Crystal & Space group & System & experiment & Theory & Remark & Result \\
\hline
TlCsClBr & P4mm, tetragonal & Pb$_\text{Tl}$, 1/8 substitution & - & DFT-PBEsol & doubtful: it includes the strain energy of another functional's geometry & ΔE$_{sub}$ 1.46 eV \\
MoSeTe & Pm & sheet, 2 layers & - & PBE+D3(BJ) & - & average nearest-neighbour interatomic distance 2.605 Å; thickness d from the bottommost to the topmost atom 23.65 Å; avg. interlayer spacing 13.25 Å \\
R8 Si & R$\bar{3}$, rhombohedral & Ge$_\text{Si}$ (site 2 of 2), 1/32 substitution & - & PET-OMat-S (machine-learned potential) & - & ΔE$_{sub}$ 0.21 eV \\
(100) Al$_{5}$P$_{2}$As$_{3}$ surface & I$\bar{4}$m2, tetragonal & 4.0-Å-thick slab & - & DFT-PBEsol & - & computed lowest direct bandgap 2.061 eV \\
PdSe & P4$_{2}$/m, tetragonal & - & PdSe (P42/mbc): volume 19.50 Å³/atom (153 K, diffraction) & DFT-PBEsol & - & atomic volume 19.5 Å^3/atom \\
TaNbRu2 & P4/mmm & (110) surface, 8.7 Å film & - & DFT-PBE & - & workfunction 4.63 eV \\
C54 TiGe2 & Fddd & (010) surface, 10.8 Å film & - & PET-OMAD-S (machine-learned potential) & - & surface energy γ 1.58 J/m2 \\
RbMnBr3 & P63/mmc & (10-10) surface, 6.6 Å film & - & DFT-PBE & - & electron affinity (EA) 3.37 eV \\
MoHfN$_{2}$ & P$\bar{6}$m2, hexagonal & - & - & SCAN & - & density of states within about 0.4 eV of the Fermi energy 0.508 states/eV per atom \\
(001) Nb$_{2}$TaC$_{3}$ surface & I4/mmm, tetragonal & 6.7-Å-thick slab & - & DFT-r2SCAN & - & workfunction 3.33 eV \\
(111) AuCu3-type In$_{3}$Sc surface & - & 7.7-Å-thick slab & - & PET-MAD-S 1.6 (machine-learned potential) & - & surface energy γ 0.76 J/m2 \\
(100) SiGe surface & Pmna, orthorhombic & slab thickness 7.9 Å, H-passivated & - & PET-OMAD-S (machine-learned potential) & - & excess energy per unit surface area vs. the bulk and free H$_{2}$ molecules 0.226 J/m2 \\
α-quartz SiO$_{2}$ & P3$_{2}$21, trigonal & H$_\text{O}$, 1/18 substitution & - & DFT-PBEsol & - & net μ$_{spin}$ per cell 1 μB; largest atomic spin magnetic moment 0.098 μB \\
Hf4TiC5 & C2/m & - & - & vdW-DF-cx & - & density of states within about 0.4 eV of the Fermi energy 0.154 states/eV per atom \\
D019 MgCd3 & P63/mmc & (0001) surface, 7.5 Å film & - & DFT (LDA) & - & density of states within about 0.2 eV of the Fermi energy 0.465 states/eV per atom \\
alpha-GeS & - & two-dimensional (2D) nanosheet, 1 ML & GeS (Pnma): electron affinity 4.11 eV (photoemission ionisation energy minus band gap) & vdW-DF & - & electron affinity (EA) 3.24 eV \\
zinc-blende GaAs & F-43m & - & bulk modulus 75.3 GPa (293 K) & DFT-PBE & - & K$_{0}$ 61 GPa \\
In3NAs2 & P3m1 & O substituting for N, 1 in 4 & - & DFT-r2SCAN & - & ΔE$_{sub}$ -3.15 eV \\
BeY3PS4 & P-43m & Si substituting for P, 1 in 4 & - & DFT-PBE & - & net μ$_{spin}$ per cell 1 μB; largest atomic spin magnetic moment 0.127 μB \\
(10$\bar{1}$0) Ti$_{2}$NCl surface & P$\bar{3}$m1, trigonal & 5.3-Å-thick slab & - & DFT-PBEsol & - & surface energy γ 0.48 J/m2 \\
Pt$_{3}$IrGeSi$_{3}$ & Pm, monoclinic & - & - & revPBE & doubtful: it includes the strain energy of another functional's geometry & E$_{form}$ -0.61 eV atom⁻¹ \\
(100) ZnBaOS surface & Cmcm, orthorhombic & 9.8-Å-thick slab & - & optB88-vdW & - & electron affinity (EA) 2.05 eV \\
Fe2PtPd & Pmmm & (110) surface, 6.6 Å film & - & DFT-PBE & - & magnetization M 1.73 Bohr magnetons per atom \\
(100) t-ZrO$_{2}$ surface & - & 7.2-Å-thick slab & - & DFT-PBEsol & - & ionisation energy 6.08 eV \\